Calculated properties

The (001) surface plane of Y$_{2}$Ni$_{2}$Ga (Immm) was studied in DFT-r2SCAN (remark: on (001), with the saddle 0.59 eV below the gas), where its dissociative adsorption barrier of gas-phase N$_{2}$ (r2SCAN) equals 0.00 eV. In2SbAs (P-4m2) was studied in DFT-r2SCAN, where its ρ$_{calc}$ equals 5.57 g cm⁻³, its formation energy ΔE$_{cp}$ relative to the most competing phases equals 21 meV per atom and its E$_{coh}$ equals 2.85 eV atom⁻¹. Within r2SCAN+rVV10, PdIn$_{2}$ (Fm$\bar{3}$m) is found to have a ρ$_{calc}$ of 8.67 g cm⁻³, a formation energy ΔE$_{cp}$ relative to the most competing phases of 19 meV per atom, an E$_{coh}$ of 3.72 eV atom⁻¹ and a DOS at E$_{F}$ of 0.36 per eV per atom. In experiments on Pt3Bi2S2 (I213), the volume is 21.25 Å³/atom (diffraction). Within r2SCANh, Pt$_{3}$Bi$_{2}$S$_{2}$ (I2$_{1}$3) is found to have a volume per atom of 21.7 A^3/atom. Within r2SCAN+rVV10, MnNiP (P$\bar{6}$2m) is found to have a volume per atom of 11.7 A^3/atom. Within DFT-r2SCAN, Ag$_{4}$In$_{3}$ (I4/mmm) is found to have a ρ$_{calc}$ of 9.19 g cm⁻³, a formation energy ΔE$_{cp}$ relative to the most competing phases of 44 meV per atom, an E$_{coh}$ of 2.68 eV atom⁻¹ and a DOS at E$_{F}$ of 0.29 per eV per atom. Within DFT-r2SCAN, the (10$\bar{1}$10) surface plane of Zr$_{5}$C$_{3}$N$_{2}$ (R$\bar{3}$m) (slab: large) is found to have an energy of oxygen adsorption with the regularized-restored SCAN (r²SCAN) functional of -0.31 eV. Within DFT-r2SCAN, Sr3Cu20Sb11 (F-43m) is found to have a ρ$_{calc}$ of 7.60 g cm⁻³, a formation energy ΔE$_{cp}$ relative to the most competing phases of 63 meV per atom, an E$_{coh}$ of 3.43 eV atom⁻¹ and a DOS at E$_{F}$ of 0.37 per eV per atom. The (01$\bar{1}$2) surface plane of magnesium cyanamide (R$\bar{3}$m) was studied in r2SCAN+rVV10, where its ionisation energy equals 5.66 eV. Within r2SCAN+D4, TaBSe (R-3m) is found to have a sliding energy barrier of 2.09 meV Å⁻² and an interlayer sliding barrier (at the harder gap if there are two) of 2.09 meV Å⁻². Na$_{4}$Sn$_{2}$Si$_{3}$O$_{12}$ (R$\bar{3}$c) was studied in DFT-r2SCAN, where its ρ$_{calc}$ equals 3.88 g cm⁻³, its formation energy ΔE$_{cp}$ relative to the most competing phases equals 5 meV per atom and its E$_{coh}$ equals 5.25 eV atom⁻¹. Within the study of a defect (r2SCAN+rVV10, against HSE06's band edges), an interstitial H atom ($\mathrm{H_{i}}$) in Na$_{4}$AgCl$_{5}$ (I4/m) is found to have a defect formation enthalpy at mid-gap E$_{F}$ under the growth conditions most favourable to the defect of 2.60 eV. Within DFT-r2SCAN, D019 Fe$_{3}$Sn (P6$_{3}$/mmc) is found to have a ρ$_{calc}$ of 8.39 g cm⁻³, a formation energy ΔE$_{cp}$ relative to the most competing phases of 68 meV per atom, an E$_{coh}$ of 4.23 eV atom⁻¹ and a DOS at E$_{F}$ of 0.55 per eV per atom. Within DFT-r2SCAN, Bi$_{7}$CrSi$_{8}$O$_{28}$ (P1) is found to have a ρ$_{calc}$ of 6.31 g cm⁻³, a formation energy ΔE$_{cp}$ relative to the most competing phases of 59 meV per atom and an E$_{coh}$ of 5.39 eV atom⁻¹. KLiS (P4/nmm) was studied in DFT-r2SCAN, where its net magnetization equals 0.00 Bohr magnetons per atom. An interstitial Co atom ($\mathrm{Co_{i}}$) in G-lanthanum disilicate was studied in DFT-r2SCAN, where its Co binding energy (one added atom) equals -4.02 eV, its effective volume of one added cobalt atom equals 5.1 Å³ and its ΔM$_{tot}$ of the cell on adding one Co atom equals 1 Bohr magnetons. Ca$_{2}$TiO$_{4}$ (I4/mmm) was studied in DFT-r2SCAN, where its ρ$_{calc}$ equals 3.68 g cm⁻³, its formation energy ΔE$_{cp}$ relative to the most competing phases equals 43 meV per atom and its E$_{coh}$ equals 6.23 eV atom⁻¹. MgMo3S4 (P-1) was studied in r2SCAN+rVV10, where its rigidity modulus equals 52 GPa and its modulus of elasticity in tension equals 133 GPa. U$_{2}$Ru$_{12}$Si$_{7}$ (P$\bar{6}$) was studied in DFT-r2SCAN, where its net magnetization equals 0.00 Bohr magnetons per atom. Y$_{4}$NiMn$_{3}$O$_{12}$ (P$\bar{1}$) was studied in r2SCAN+U, where its volume per atom equals 11.1 A^3/atom. Sr23MgNi24O72 (Cm) was studied in r2SCAN+U, where its ρ$_{calc}$ equals 5.29 g cm⁻³ and its formation energy ΔE$_{cp}$ relative to the most competing phases equals 17 meV per atom. CsTbMgTe3 (Cmcm) was studied in DFT-HSE06 (remark: 4f moments left out), where its net magnetization equals 0.00 Bohr magnetons per atom. Within r2SCAN+rVV10, Y$_{2}$SnTe (P4/mmm) is found to have a volume per atom of 29.5 A^3/atom. Sr$_{16}$Cu$_{7}$NiO$_{28}$ (P1) was studied in r2SCAN+U, where its volume per atom equals 13.9 A^3/atom. Experimentally, Ca3SnO (Pm-3m) has a volume of 22.59 Å³/atom (diffraction). Within r2SCANh, antiperovskite Ca$_{3}$SnO (Pm$\bar{3}$m) is found to have a volume per atom of 22.4 A^3/atom. GdFeO3-type NaPaO$_{3}$ was studied in r2SCAN+rVV10, where its formation energy from the elements equals -3.33 eV atom⁻¹. The (100) surface plane of spinel manganese chromite was studied in the study of adsorption in HSE06 (starting from r2SCAN's structures), where its adsorption energy E$_{ads}$ of H$_{2}$O calculated with the HSE06 hybrid functional equals -0.43 eV. Zn$_{15}$Sn$_{16}$BSb$_{32}$ (P$\bar{4}$) was studied in HSEsol, where its volume per atom equals 30.7 A^3/atom. Within DFT-r2SCAN, CaFe31 (Fm-3m) is found to have a volume per atom of 12.2 A^3/atom. Within r2SCAN+rVV10, K$_{2}$Dy$_{4}$Cu$_{4}$S$_{9}$ (C2/m) is found to have a ρ$_{calc}$ of 5.35 g cm⁻³ and a formation energy ΔE$_{cp}$ relative to the most competing phases of 1 meV per atom. Within the study of adsorption in HSE06 (starting from r2SCAN+rVV10's structures), the (001) surface of Hg4CdTeSe4 (I-4m2) (remark: on one of two sides that nearly tie) is found to have an adsorption energy E$_{ads}$ of CO calculated with the HSE06 hybrid functional of -0.02 eV. Within DFT-r2SCAN, FePd$_{2}$Pt$_{2}$ (I4/mmm) (remark: the magnetic order is undecided) is found to have a net magnetization of 0.00 Bohr magnetons per atom.